Calculated properties

Q: What does GGA-PBE give for GaN (-1% (0001) biaxial strain)?
A: The atomic volume is 12.0 Å³ per atom.
In the lab, unstrained GaN (P63mc) shows a volume of 11.52 Å³/atom (diffraction).

Q: What does PET-MAD-S 1.6 (machine-learned potential) give for Sc₃AgN (space group Pm-3m)?
A: The atomic volume is 16.9 Å³ per atom.